Computed values

Formula; Space group; Case; Functional; Remark; Result; experiment
MgZnO2; R-3m; -1% uniaxial strain along [0001]; rigid-ion Morse (force field); -; "energy relative to the unstrained cell 0.818 meV/atom; uniaxial stress, positive in tension -2.806 GPa"; -
monoclinic TiZr2TaSe8; C2/m; -; GFN1-xTB (tight binding); doubtful: it relaxed to a cell whose proportions differ from the given one's by over 8%; lowest optical phonon at the zone centre (negative if imaginary) -69.87 cm⁻¹; -
orthorhombic MgZn2O3; C222_1; -; HSE06@PBE; -; calculated band gap 3.2 eV; MgZn2O3 (alloy, P63mc): band gap 3.99 eV (film, optical transmission)
tetragonal ordered Ba0.5Ca0.5TiO3; P4mm; +2% uniaxial strain along [110], other dimensions held; MACE-MPA-0 (machine-learned potential); -; "energy relative to the unstrained cell 4.630 meV/atom; uniaxial stress, positive in tension 5.671 GPa"; -